Computed values

PBE+D3(BJ) predicts that InGa3Se4 (P3m1) has a mean atomic volume of 25.6 Å³/atom. rVV10 gives ScSnGeSbSe$_5$ (P3m1, #156) ((0001) in-plane biaxial strain of -1%) a mean atomic volume of 25.9 Å³/atom. PBE predicts that ordered Cd$_{0.5}$Hg$_{0.5}$S (P4/mmm, #123) has a mean atomic volume of 21.2 Å³/atom. PBEsol predicts that rock-salt ZrN (-0.75% uniaxial deformation along [001]) has a mean atomic volume of 11.8 Å³/atom. In experiments on unstrained ZrN (Fm-3m), the volume is 11.99 Å³/atom (diffraction). PBE predicts that TlSnF$_3$ (Pm$\bar{3}$m, #221) has a mean atomic volume of 20.9 Å³/atom. PBE gives ordered Hf$_{0.5}$Ti$_{0.5}$NbN$_2$ (P2/m, #10) a mean atomic volume of 10.7 Å³/atom. vdW-DF predicts that ordered CdS$_{0.5}$Se$_{0.5}$ (R$\bar{3}$m, #166) has a mean atomic volume of 23.3 Å³/atom. PBE predicts that ordered NiGe$_{0.25}$Si$_{0.75}$ (P2$_1$, #4) (pressure: 4 GPa) has a mean atomic volume of 12.3 Å³/atom. PET-OMat-S (machine-learned potential) predicts that cubic BaZrO3 (Pm-3m) (at 4.5 GPa) has a mean atomic volume of 14.8 Å³/atom. In the lab, BaZrO3 (Pm-3m) at ambient pressure shows a volume of 14.73 Å³/atom (diffraction). PET-OMAD-S (machine-learned potential) predicts that Ag$_3$Cu$_3$Sn$_2$ (Pm, #6) (+0.75% uniaxial deformation along [010]) has a mean atomic volume of 16.0 Å³/atom. SevenNet-l3i5 (machine-learned potential) gives Ni$_6$GaSn (P$\bar{6}$m2, #187) ((0001) in-plane biaxial strain of +2.4%) a mean atomic volume of 12.5 Å³/atom. MACE-MPA-0 (machine-learned potential) gives WTi$_3$Si$_4$ (Pm, #6) (pressure: 5 GPa) a mean atomic volume of 14.0 Å³/atom. PET-OMat-S (machine-learned potential) gives SrMg$_2$SnH$_8$ (P$\bar{3}$m1, #164) a mean atomic volume of 16.6 Å³/atom. PBEsol predicts that rock-salt HgSe (Fm-3m) has a mean atomic volume of 22.9 Å³/atom. In experiments on HgSe (F-43m), the volume is 27.98 Å³/atom (diffraction). r²SCAN predicts that Ni$_3$B (Pnma, #62) has a mean atomic volume of 9.2 Å³/atom. As measured, it has a volume of 9.48 Å³/atom (293 K, diffraction). rigid-ion Morse (force field) gives ordered Ge$_{0.25}$Si$_{0.75}$O$_2$ (P3, #143) ((0001) in-plane biaxial strain of +2.4%) (remark: doubtful) a mean atomic volume of 18.3 Å³/atom. PBEsol gives ordered BaZr$_{0.5}$Ti$_{0.5}$O$_3$ (P4/mmm, #123) ((001) in-plane biaxial strain of +2.4%) a mean atomic volume of 14.1 Å³/atom. PBE gives RbAu3NI (P3m1) (remark: doubtful: it relaxed to a cell whose proportions differ from the given one's by over 8%) a mean atomic volume of 32.1 Å³/atom. r²SCAN gives TaNb3VN5 (Cm) (-3.6% biaxial strain in the (001) plane) a mean atomic volume of 9.9 Å³/atom. vdW-DF-cx gives L21 CrCo$_2$Si a mean atomic volume of 10.8 Å³/atom. PBEsol predicts that FeGeSi (Cmmm) (-1% biaxial strain in the (001) plane) has a mean atomic volume of 12.8 Å³/atom. PET-OMAD-S (machine-learned potential) predicts that GaCuS2 (P3m1) has a mean atomic volume of 16.7 Å³/atom. Experiment gives GaCuS2 (I-42d) a volume of 18.75 Å³/atom (diffraction). PBE predicts that SnC7 (P-43m) has a mean atomic volume of 8.2 Å³/atom. rev-vdW-DF2 gives ordered MoSSe$_{0.25}$Te$_{0.75}$ (P3m1, #156) ((0001) in-plane biaxial strain of +0.5%) a mean atomic volume of 21.0 Å³/atom. MACE-MPA-0 (machine-learned potential) predicts that HfSnTiN$_3$ (P3m1, #156) has a mean atomic volume of 13.4 Å³/atom. PBE+D3(BJ) gives ordered W$_{0.5}$Mo$_{0.5}$S$_{1.5}$Se$_{0.5}$ (P3m1, #156) a mean atomic volume of 17.9 Å³/atom. vdW-DF-cx gives MgAg$_6$ (I4/mmm, #139) (-1% uniaxial deformation along [100]) a mean atomic volume of 17.2 Å³/atom. revPBE+D3(BJ)-ATM gives rock-salt LaSb ((001) in-plane biaxial strain of +1.5%) a mean atomic volume of 34.5 Å³/atom. As measured, unstrained LaSb (Fm-3m) has a volume of 34.17 Å³/atom (diffraction). PBE+D3(BJ) gives SnO (Pmn2$_1$, #31) a mean atomic volume of 18.7 Å³/atom. Measurements on SnO (P4/nmm) find a volume of 17.48 Å³/atom (diffraction). Stillinger-Weber (force field) gives ordered Zn$_{0.5}$Hg$_{0.5}$Se$_{0.25}$Te$_{0.75}$ (Pm, #6) a mean atomic volume of 29.5 Å³/atom. PBE gives NiAl$_7$ (P$\bar{6}$m2, #187) a mean atomic volume of 15.5 Å³/atom. PET-OMat-S (machine-learned potential) predicts that InGaAlAs$_3$ (P6$_3$mc, #186) has a mean atomic volume of 25.6 Å³/atom.